Q: What does GGA-PBE give for Ba2NiMoO6 (space group Fm-3m) (on the lattice of Sr2NiMoO6)?
A: The net magnetic moment is 0.20 μB/atom.

Task: estimate the GGA-PBE result for Cr$_4$Co$_4$Ga$_7$ (space group I4/mmm).
Answer: net magnetic moment 0.08 μB/atom

Q: What does PW91 give for Co$_3$Pd (space group Pmmm)?
A: The net magnetic moment is 1.39 μB/atom.

Task: estimate the r²SCAN+D3(BJ)-ATM result for TiVO$_4$ (space group Imm2).
Answer: net magnetic moment 0.17 μB/atom

Task: estimate the optB88-vdW result for CrMn$_3$O$_8$ (space group C2/m).
Answer: net magnetic moment 0.09 μB/atom

Task: estimate the r²SCAN result for Na$_2$VO$_3$F (space group Pnma).
Answer: net magnetic moment 0.00 μB/atom

Q: What does GGA-PBEsol give for FeCo$_2$NiB$_2$ (space group Cm) (+2% biaxial strain in the (010) plane) (remark: doubtful)?
A: The net magnetic moment is 0.67 μB/atom.

Q: What does rSCAN give for CuCrTe$_2$ (space group P$\bar{3}$m1)?
A: The net magnetic moment is 0.77 μB/atom.

Q: What does r²SCAN give for ReFe$_2$Si (space group Fm$\bar{3}$m) (on the lattice of MnFe2Si)?
A: The net magnetic moment is 0.68 μB/atom.

Task: estimate the GGA-PBE result for VTaO$_4$ (space group Cmc2$_1$) (at 5 GPa).
Answer: net magnetic moment 0.33 μB/atom

Task: estimate the HSE06 result for NaCoZr$_2$Cl$_{11}$ (space group C2/m).
Answer: net magnetic moment 0.20 μB/atom

Task: estimate the r²SCAN result for AuBiCr2O6 (space group R3).
Answer: net magnetic moment 0.40 μB/atom

Task: estimate the GGA-PBE result for Co$_2$PtPd (space group Pmmm) (+1.5% biaxial strain in the (001) plane).
Answer: net magnetic moment 1.11 μB/atom

Q: What does AM05 give for Mn3PtNi2Sb3 (space group P3m1) (-1% biaxial strain in the (0001) plane)?
A: The net magnetic moment is 1.33 μB/atom.

Q: What does RPBE give for B2 CoFe (space group Pm$\bar{3}$m)?
A: The net magnetic moment is 2.32 μB/atom.
Measurements on it find a saturation moment per atom of 2.35 μB (CsCl type (B2), atomically ordered).

Q: What does optB88-vdW give for CaAgCoAs$_2$ (space group I$\bar{4}$m2) (-1% biaxial strain in the (001) plane)?
A: The net magnetic moment is 0.00 μB/atom.

Task: estimate the LDA result for Sr$_2$CoWS$_6$ (space group Fm$\bar{3}$m) (at 4 GPa).
Answer: net magnetic moment 0.10 μB/atom

Task: estimate the HSE03 result for a free-standing 2D crystal of PbMnCl$_2$I$_2$ (+2.4% biaxial strain in its plane).
Answer: net magnetic moment 0.83 μB/atom

Task: estimate the r²SCAN result for CrPtSe4 (space group P2/m).
Answer: net magnetic moment 0.44 μB/atom

Task: estimate the PBE0 result for Na$_2$FeO$_3$ (space group Cmc2$_1$) (+1% biaxial strain in the (001) plane, other dimensions held).
Answer: net magnetic moment 0.00 μB/atom

Task: estimate the GGA-PBE result for Sr$_2$TiFeO$_6$ (space group P4/mmm).
Answer: net magnetic moment 0.34 μB/atom

Task: estimate the GGA-PBE result for TiTaO$_4$ (space group I$\bar{4}$m2) (+2% uniaxial strain along [100], other dimensions held).
Answer: net magnetic moment 0.13 μB/atom

Q: What does r²SCAN+rVV10 give for molysite (FeCl$_3$)?
A: The net magnetic moment is 0.00 μB/atom.

Task: estimate the GGA-PBE result for MnFe$_2$Si (space group Fm$\bar{3}$m).
Answer: net magnetic moment 0.75 μB/atom
In the lab, it shows a saturation moment per atom of 0.575 μB (saturation magnetization).

Q: What does r²SCAN give for CrFeTe$_2$ (space group P$\bar{3}$m1)?
A: The net magnetic moment is 1.01 μB/atom.

Q: What does GGA-PBE give for CdCoF$_4$ (space group Cmmm)?
A: The net magnetic moment is 0.50 μB/atom.

Task: estimate the GGA-PBE result for Fe$_2$CoPd (space group P4/mmm) (+1.6% uniaxial strain along [100], other dimensions held).
Answer: net magnetic moment 1.94 μB/atom

Task: estimate the PBE+U result for Li2CuFeF7 (space group Imma).
Answer: net magnetic moment 0.36 μB/atom

Task: estimate the GGA-PBEsol result for hexagonal CePO$_4$.
Answer: net magnetic moment 0.17 μB/atom

Task: estimate the GGA-PBE result for V$_2$AlO$_4$ (space group I4$_1$/amd) (-1% biaxial strain in the (001) plane).
Answer: net magnetic moment 0.00 μB/atom

Task: estimate the rev-vdW-DF2 result for PtReSe4 (space group P3m1) (at 3 GPa).
Answer: net magnetic moment 0.15 μB/atom

Q: What does revPBE give for VS$_2$ (space group Pa$\bar{3}$) (-2% biaxial strain in the (001) plane)?
A: The net magnetic moment is 0.51 μB/atom.